PET-OMat-S+D3(BJ) (machine-learned potential) predicts that HSbTe2 (space group C2/m) (remark: without LO-TO splitting) has an ω_max(Γ) of 1915 cm^-1.
GGA-PBEsol predicts that MgSc₂Fe (space group P4/mmm) ((001) biaxial strain, ε = +2%) has a mean atomic volume of 19.1 Å^3/atom.
Measurements on unstrained SiC (15R, R3m) find an electron mass of 1 m_e. GGA-PBEsol gives 15R-SiC (space group R3m) (+2.25% shear strain between [11-20] and [1-100]) a me* of 0.34 m₀.
r²SCAN predicts that SiGa (space group I-4m2) has a mean atomic volume of 16.8 Å^3/atom.
GGA-PBEsol predicts that Ti3HfCN3 (space group P4/mmm) (+3% uniaxial strain along [110]) has a mean density of states in a window of roughly ±0.2 eV centred on EF of 0.383 states/eV per atom, a total energy per atom referenced to zero strain of 12.71 meV/atom and a σ (uniaxial, tension positive) of 12.97 GPa.
HSE gives Nb₃TiN₃ (space group Immm) a mean density of states in a window of roughly ±0.2 eV centred on EF of 0.347 states/eV per atom.
In the lab, RbYbO2 (R-3m) shows a volume of 16.15 Å³/atom (diffraction). GGA-PBEsol predicts that RbYbO₂ (space group R3̄m) has a mean atomic volume of 15.9 Å^3/atom.
N12 gives Ca2ZnSb2 (space group C2/m) (+1% biaxial strain in the (010) plane) a mean density of states in a window of roughly ±0.2 eV centred on EF of 0.206 states/eV per atom.
TASK gives K₂CuAuI₆ (space group I4/mmm) a harmonic mean of the directional hole effective masses of 0.356 m₀.
optB86b-vdW+U+SOC gives Y₆FeBi₂ (space group P6̄2m) a theoretical VBM–CBM gap of 0.00 eV.
HSE06+D3(BJ) predicts that C₇H₁₀NO₅P (space group P1̄) (at 2 GPa) has a theoretical lowest direct bandgap of 4.537 eV and a harmonic mean of the directional hole effective masses of 1.905 m₀.
RPA@r2SCAN gives Sr2IrO4 (space group I4/mmm) a formation enthalpy of -2.12 eV/atom.